formula & symmetry & functional & result & experiment \\
\hline
CaPt2Si & Cmcm & r²SCAN & ρ 10.72 g cm⁻³; energy above the convex hull of competing phases 121 meV/atom; cohesive energy Ec 5.49 eV/atom; Fermi-level density of states 0.43 per eV per atom & - \\
PdMn₃F₈ & R3̄, rhombohedral & r2SCAN+U & heat of formation -2.57 eV/atom & - \\
W₂FeMn₄LiO₁₂ & P1, triclinic & r2SCAN+U & ρ 6.29 g cm⁻³; energy above the convex hull of competing phases 20 meV/atom & - \\
Pb₂HgLi & P4/mmm, tetragonal & r²SCAN & heat of formation -0.15 eV/atom & - \\
SnFeSe₃ & P2₁/m, monoclinic & r2SCAN+rVV10 & ρ 5.49 g cm⁻³; energy above the convex hull of competing phases 58 meV/atom; cohesive energy Ec 3.67 eV/atom; Fermi-level density of states 0.32 per eV per atom & - \\
Li3YMn2Zr2N6 & Pc & r²SCAN & ρ 5.16 g cm⁻³; energy above the convex hull of competing phases 112 meV/atom; cohesive energy Ec 5.13 eV/atom & - \\
W₆Mg₃ScSi₈ & P1, triclinic & r²SCAN & total magnetic moment per atom 0.00 μ_B/atom & - \\
Cu₃P₂O₈ & P2₁/c, monoclinic & r²SCAN & heat of formation -1.66 eV/atom & Cu3P2O8 (P-1): formation enthalpy -2231.4 kJ/mol (298 K) \\
NiVTeS3 & P-1 & r2SCAN+rVV10 & total magnetic moment per atom 0.20 μ_B/atom & - \\
MnLuB₂ & Pnma, orthorhombic & r²SCAN & site magnetic moment (max.) 2.70 Bohr magnetons; Js 0.00 T; modulus of the electron spin polarization P(EF) 0.00 %; lowest energy among non-FM spin configurations, referenced to FM -25 meV per magnetic atom & - \\
NiBBi & P2₁/m, monoclinic & r2SCAN+rVV10 & heat of formation -0.09 eV/atom & - \\
chrysoberyl (Al₂BeO₄) & - & r2SCAN+rVV10 & V/N 8.1 Å³/atom & volume 8.12 Å³/atom (298 K, diffraction) \\
CrSc₂ZnO₆ & P1̄, triclinic & r2SCAN+U & ρ 4.56 g cm⁻³; energy above the convex hull of competing phases 70 meV/atom & - \\
TiFe₃O₆ & Pna2₁, orthorhombic & r2SCAN+U & V/N 11.1 Å³/atom & - \\
AgCaTe₂ & C2, monoclinic & r²SCAN & V/N 29.9 Å³/atom & - \\
CuNa₄O₃ & Cm, monoclinic & r2SCAN+U & ρ 3.20 g cm⁻³; energy above the convex hull of competing phases 59 meV/atom & - \\